Simulation summary

Al6Ru5 (Immm, no. 71) by r2SCAN meta-GGA -> magnetic moment per atom 0.00 μB per atom
Be3Fe (P63/mmc, no. 194) by a learned potential, on a structure that the potential relaxed and DFT didn't -> volume after relaxation with a machine-learning interatomic potential instead of DFT 8.35 Å³/atom, E_f (MLIP energy and geometry, not DFT-relaxed) -0.113 eV atom⁻¹, machine-learned force field energy above the hull of competing phases (MLFF-optimised geometry, not optimised by DFT) 60 meV/atom
GdS6Sc3 (P21/m, no. 11) by r2SCAN meta-GGA (remark: the magnetic order is undecided) -> maximum local magnetic moment 6.98 μ_B, magnetization 0.40 T, magnetic energy difference ΔE = E_other − EFM (lowest-energy other order) 0.0 meV per magnetic atom
C16Nb15Tc (Im-3m, no. 229) by r2SCAN meta-GGA -> calculated band gap 0.00 eV
Bi4CaGd4O13 (C2/m, no. 12) by r2SCAN meta-GGA (remark: the magnetic order is undecided) -> maximum local magnetic moment 6.88 μ_B, magnetization 0.20 T, magnetic energy difference ΔE = E_other − EFM (lowest-energy other order) -2 meV per magnetic atom
BaO (P63/mmc, no. 194) by r2SCAN+rVV10 -> calculated band gap 2.69 eV; vs experiment: BaO (Fm-3m): band gap 4.2 eV (single crystal)
N6TaTi4 (C2/m, no. 12) by r2SCAN meta-GGA -> magnetic moment per atom 0.00 μB per atom
monoclinic Cr3Te4 by r2SCAN meta-GGA -> maximum local magnetic moment 3.57 μ_B, magnetization 0.66 T, Fermi-level spin polarization magnitude 99 %, magnetic energy difference ΔE = E_other − EFM (lowest-energy other order) 30 meV per magnetic atom; vs experiment: ordered moment 2.68 μB (monoclinic, single crystal, for Cr, 3 K, field-dependent magnetization M(H)), saturation moment per atom 0.986 μB (monoclinic)
SrLu2Se4 (Pnma) by r2SCAN meta-GGA -> ε∞ (r2SCAN) 6.32
LaO6Sc2Y (Pmc21, no. 26) by r2SCAN meta-GGA -> self-trapped hole (STH) binding energy 0.49 eV, STH level depth 1.85 eV
Ni10Pd6B (Im-3m) by r2SCAN meta-GGA -> incompressibility 188 GPa
Ba3O9Re2 (R-3m, no. 166) by r2SCAN meta-GGA -> formation energy per atom -2.51 eV atom⁻¹
BaMgO2 (Cmcm), (010) surface by r2SCAN meta-GGA -> γ_surf 0.95 J m-2
Li5Mo7N12 (Cmc21, no. 36) by HSE06 hybrid DFT -> calculated band gap 0.00 eV
AsBCsNbO6 (Pna21, no. 33) by r2SCAN meta-GGA -> atomic volume 15.6 Å³/atom
Ge11Hf2O30Pb2 (C2/m, no. 12) by r2SCAN+rVV10 -> incompressibility 227 GPa
CdSc2Ga4TiO12 (P-1) by r2SCAN meta-GGA (remark: without LO-TO splitting) -> highest Γ-point phonon frequency 786 cm⁻¹
GeKNbO5 (P-1, no. 2) by r2SCAN meta-GGA -> incompressibility 68 GPa
Zr3Re5Be (R-3), (0001) surface by r2SCAN meta-GGA -> γ_surf 2.41 J m-2
GaKPo2 (I4/mcm, no. 140) by HSE06 hybrid DFT -> calculated band gap 0.97 eV
Al18O32Zn5 (R3m, no. 160) by HSE06 hybrid DFT -> calculated minimum direct band gap 5.50 eV, volumetric mass density 4.28 g/cc, energy above the lowest-energy combination of other phases 18 meV/atom
Nb2O7SiSr2 (Pmc21, no. 26) by r2SCAN meta-GGA -> volumetric mass density 5.11 g/cc, energy above the lowest-energy combination of other phases 32 meV/atom, atomisation energy per atom 6.43 eV atom⁻¹
LiGdMg2Mo6O16 (P3m1) by r2SCAN+U -> volumetric mass density 5.75 g/cc, energy above the lowest-energy combination of other phases 95 meV/atom
Na7Y2(P3O10)(P2O7)2 (P2/c) by HSE06 hybrid DFT -> calculated minimum direct band gap 6.75 eV
CaCu3Ti4O12 (Im-3) by r2SCAN meta-GGA -> incompressibility 228 GPa; vs experiment: bulk modulus 212 GPa (powder, energy-dispersive X-ray diffraction to 46 GPa at room temperature)
CoO3Zn (C2/c, no. 15) by HSE06 hybrid DFT -> calculated minimum direct band gap 2.01 eV, volumetric mass density 5.72 g/cc, energy above the lowest-energy combination of other phases 246 meV/atom
Be3MgS6Zn2 (Pna21, no. 33), (130) surface by r2SCAN meta-GGA -> γ_surf 0.54 J m-2
Te3ThTl2 (C2/m, no. 12) by r2SCAN meta-GGA -> shear modulus 15 GPa, Young modulus 37 GPa
B3OsRu2Zr3 (Pmma, no. 51), (311) surface by r2SCAN meta-GGA -> vacuum work function 4.05 eV
Cu2LuO4Y (R-3m, no. 166), (10-14) surface, against: GaAs by band alignment (HSE06, as a correction to r2SCAN+rVV10) -> ΔEc relative to GaAs (HSE06, most stable surface) 2.49 eV, hole barrier height Φh from GaAs (HSE06, most stable facet) 0.05 eV, lowest carrier injection barrier from GaAs calculated with the HSE06 hybrid functional 0.05 eV
As3BiO6 (R-3m, no. 166) by HSE06 hybrid DFT -> formation energy per atom -1.19 eV atom⁻¹
BiLaPbY (Cmcm, no. 63) by r2SCAN meta-GGA -> formation energy per atom -0.92 eV atom⁻¹